{"formula": "B20 nickel monosilicide (0 0 1) surface", "case": "thickness t = 6.8 Å", "xc": "PBEsol", "remark": "doubtful: it includes the strain energy of another functional's geometry", "surface energy γ [J/m2]": 1.2}
{"formula": "rhombohedral NaNCO", "sg": "R3m", "xc": "r2SCAN", "mean atomic volume [Å³/atom]": 14, "observed": "volume = 13.93 Å³/atom (diffraction)"}
{"formula": "filled skutterudite Fe4LaSb12", "case": "Si on the Sb site, with 4.17% silicon", "xc": "PBE", "remark": "doubtful", "near-Fermi-level density of states (DOS, window half-width ≈ 0.4 eV) [states/eV per atom]": 0.444, "near-E_F spin polarization [%]": -48.67}
{"formula": "tetragonal zinc indium gallium telluride (ZnInGaTe4)", "sg": "I-4", "case": "Ag on the Zn site, 1 in every 5 substituted", "xc": "PBEsol", "unit-cell edge length a [Å]": 5.978, "unit cell dimension c [Å]": 12.07, "average distance from the dopant site to its 4 nearest neighbors [Å]": 2.734, "volume change per atom [%]": -0.351}
{"formula": "hafnium zirconium silicide (HfZrSi2)", "case": "(100)-oriented film, film thickness ~11 Å, plane indexed on the ordered lattice, Ti replacing the outermost Zr atoms", "xc": "PBE", "mean nearest-neighbour distance [Å]": 2.598, "thickness excluding van der Waals radii [Å]": 9.011, "distance from a substituent to the closest unsubstituted atom of the slab [Å]": 2.540}
{"formula": "double perovskite OsLiBa2O6", "case": "Bi on the Os site, 1 in every 4 substituted", "xc": "PET-MAD-S 1.6 (machine-learned potential)", "substitution energy [eV]": 2.3}
{"formula": "TiPtSe3Te", "case": "P substituting for Te in a sheet, 1 in 6", "xc": "PBEsol", "near-Fermi-level density of states (DOS, window half-width ≈ 0.4 eV) [states/eV per atom]": 0.242}
{"formula": "rhombohedral SnGeSeTe (11-20) surface", "sg": "R3m", "case": "thickness t = 6.3 Å", "xc": "r2SCAN", "valence band maximum below the vacuum level [eV]": 4.9}
{"formula": "chalcopyrite copper gallium selenide (1 1 0) surface", "case": "thickness t = 17.7 Å", "xc": "PBE", "E_vac − E_CBM [eV]": 4.2, "observed": "CuGaSe2 (I-42d): electron affinity = 4 eV"}
{"formula": "ScS", "case": "(110) film, about 11 Å thick", "xc": "optB88-vdW", "work function φ [eV]": 3.2}
{"formula": "monoclinic As4P3I3", "sg": "Cm", "case": "2D sheet, thickness 1 layer", "xc": "LDA", "remark": "doubtful", "work function φ [eV]": 5.1}
{"formula": "cubic rhodium monosilicide (0 0 1) surface", "sg": "P2_13", "case": "thickness t = 4.7 Å", "xc": "r2SCAN", "remark": "doubtful: it includes the strain energy of another functional's geometry", "surface energy γ [J/m2]": 1.5}
{"formula": "trigonal hafnium(IV) telluride (HfTe2)", "sg": "P-3m1", "case": "2D sheet, 3-layer", "xc": "r2SCAN", "near-Fermi-level density of states (DOS, window half-width ≈ 0.2 eV) [states/eV per atom]": 0.216}
{"formula": "C38-type manganese aluminum germanide", "xc": "PBEsol", "net spin moment [μB/atom]": 0.6, "observed": "saturation moment per atom = 0.567 μB (Cu2Sb type)"}
{"formula": "anhydrite (CaSO4)", "sg": "Cmcm", "case": "(100) surface, 3.5 Å film", "xc": "r2SCAN", "valence band maximum below the vacuum level [eV]": 7.5}
{"formula": "LiNiO2", "sg": "I41/amd", "case": "(001) surface, 4.2 Å film", "xc": "PBE", "near-Fermi-level density of states (DOS, window half-width ≈ 0.2 eV) [states/eV per atom]": 0.618}
{"formula": "orthorhombic elemental phosphorus (P)", "sg": "Cmce", "case": "Se on a lattice site, 1 in every 24 substituted", "xc": "PBE+D3(BJ)", "near-Fermi-level density of states (DOS, window half-width ≈ 0.4 eV) [states/eV per atom]": 0.176}
{"formula": "CdI2-type tin(IV) selenide", "case": "2D sheet, 5-layer", "xc": "HSE06@PBE", "computed E_gap [eV]": 1.1, "observed": "SnSe2 (P-3m1): band gap = 1.0 eV (n-type)"}
{"formula": "HfTiSi2", "sg": "Pmc21", "xc": "PET-OMAD-S (machine-learned potential)", "mean atomic volume [Å³/atom]": 16}
{"formula": "tetragonal lithium potassium silver fluoride (Li2KAgF4)", "sg": "I-4", "xc": "LDA", "remark": "doubtful: it relaxed to a cell whose proportions differ from the given one's by over 8%", "bulk modulus B [GPa]": 54}
{"formula": "monoclinic hafnium tungsten oxide (HfWO4)", "sg": "P2_1", "xc": "PET-OMAD-S (machine-learned potential)", "Voigt–Reuss–Hill shear modulus [GPa]": 106.4, "Young's modulus E in the Hill approximation [GPa]": 278.9, "Hill-averaged Poisson ratio": 0.311, "isotropic aggregate V_P [km s⁻¹]": 5.944, "v_t (polycrystal) [km s⁻¹]": 3.114, "Debye temperature (elastic) [K]": 469.7}
{"formula": "MgCdTi2O6", "sg": "R3", "case": "Ta substituting for Ti (site 1 of 2), 1 in 8", "xc": "PBE", "M_tot per cell [μ_B]": 1, "maximum site-projected spin moment [μ_B]": 0.134}
{"formula": "orthorhombic PdSn intermetallic", "sg": "Pnma", "case": "(0 0 1) slab, thickness t = 6.3 Å", "xc": "PBE", "remark": "doubtful: it includes the strain energy of another functional's geometry", "surface energy γ [J/m2]": 0.9}
{"formula": "trigonal ZrSiC2", "sg": "P3m1", "case": "neutral Si on the Zr site (site 3 of 3), pure-element reservoirs, 36-atom supercell", "xc": "r2SCAN", "remark": "doubtful: it includes the strain energy of another functional's geometry", "ΔE_f [eV]": 0.1}